We ran DFT (r2SCAN) on SrMg2As2 [P-3m1, #164] and found that its bulk modulus is 52 GPa.

We ran DFT (r2SCAN) on Ca2FeReO6 [P21/c, #14] and found that its mass density is 6.09 g/cm3, its energy relative to competing phases is -27 meV per atom, its cohesive energy Ec is 5.77 eV/atom and its density of states at the Fermi level is 0.34 per eV per atom.

We ran hybrid DFT (HSE06) on olivine-type Ca2SnS4 and found that its calculated lowest direct bandgap is 3.44 eV.

When Mg3(PO4)2 [R-3m] is calculated with DFT (r2SCAN), the bulk modulus is 146 GPa. When Mg3(PO4)2 (chopinite (Mg-sarcopside), Mg3(PO4)2-II, P21/c) is measured, the bulk modulus is 81.6 GPa (powder, 300 K, synchrotron energy-dispersive XRD).

We ran r2SCAN-L on Ca6Pd5 [C2/m, #12] and found that its formation energy is -0.6 eV/atom.

When AgZn2InPo4 [I-42m, #121] is calculated with RPBE (remark: relaxed again to a volume 10% larger than its try's), the C adsorption energy (RPBE) is 5.09 eV.

When BiIrSe [P213] is calculated with hybrid DFT (HSE06), the calculated lowest direct bandgap is 1.61 eV and the calculated electronic band gap Eg with SOC included is 1.03 eV.

When Y3BiS6(20-1) [P21/m, #11] is calculated with DFT (r2SCAN) (remark: may be polar), the surface formation energy is 0.6 J/m2.

We ran the study of a defect (r2SCAN, against HSE06's band edges) on bismuth replacing hafnium in Ba4HfO6 [R-3c, #167] and found that its formation energy of the defect with the Fermi level at mid-gap, under growth conditions that favour it is -0.19 eV.

When Ca7CuZn24O32 [P1] is calculated with B3LYP (remark: the magnetic order is undecided), the net magnetization is 0.0 μ_B/atom.

We ran r2SCAN+rVV10 on La3CuGeSe7 [P63, #173] and found that its bulk modulus is 58 GPa.

When Hg3(AsO4)(BO3) [Pna21, #33] is calculated with DD-r2SCANH with spin-orbit coupling, the calculated band-gap energy is 3.0 eV.

When the (100) surface of SrBi2O4 [C2/m] is calculated with r2SCAN+rVV10, the χ (semilocal DFT) is 1.76 eV and the VBM depth below vacuum (semi-local functional) is 4.81 eV.

When Pb4SeCl6 [Cm, #8] is calculated with r2SCAN+rVV10, the mass density is 6.34 g/cm3, the energy relative to competing phases is 28 meV per atom and the cohesive energy Ec is 3.38 eV/atom.

When Sr6BiAl(BO3)6 [R-3, #148] is calculated with DFT (r2SCAN), the mass density is 4.68 g/cm3, the energy relative to competing phases is -11 meV per atom and the cohesive energy Ec is 6.21 eV/atom.

When ZrTiAl [P63/mmc, #194] is calculated with DFT (r2SCAN), the average volume per atom is 19 Å3/atom.

We ran DFT (r2SCAN) on MgPdIn4 [I4/mcm, #140] and found that its mass density is 7.34 g/cm3, its energy relative to competing phases is -2 meV per atom, its cohesive energy Ec is 2.87 eV/atom and its density of states at the Fermi level is 0.40 per eV per atom.

We ran DFT (r2SCAN) on tetradymite Bi2Te2S [R-3m] and found that its calculated band-gap energy is 0.8 eV. As measured, Bi2Te2S (R-3m) has a band gap of 0.22 eV (polycrystal, from the Seebeck coefficient against temperature).

We ran DFT (r2SCAN) on Na2CrF4(10-2) [P21/c, #14] and found that its E_vac − E_VBM is 2.9 eV.

We ran DFT (r2SCAN) on Ta5N6 [P63/mcm, #193] and found that its crystal elongation from the Wulff construction is 1, its Wulff shape flatness is 1.021, its area-averaged γ of the equilibrium crystal shape (ECS) is 2.18 J/m2, its 5 nm particle formation energy is -1.120 eV/atom and its particle sphericity from the Wulff construction is 0.95.

When Be2GeSiP4 [I-4, #82] is calculated with r2SCAN+rVV10, the modulus of rigidity (G) is 74 GPa and the elastic modulus (E) is 176 GPa.

When beta-Zr(321) is calculated with DFT (r2SCAN) (remark: perhaps lowered by a distortion), the surface formation energy is 1.5 J/m2. In experiments on Zr (α (hcp), P63/mmc), the mean surface energy is 1.9 J/m².

When LaPt2Al2(201) [P4/nmm, #129] is calculated with DFT (r2SCAN), the surface formation energy is 1.3 J/m2.

When W2O3(PO4)2 [Pnma, #62] is calculated with hybrid DFT (HSE06), the calculated lowest direct bandgap is 4.10 eV.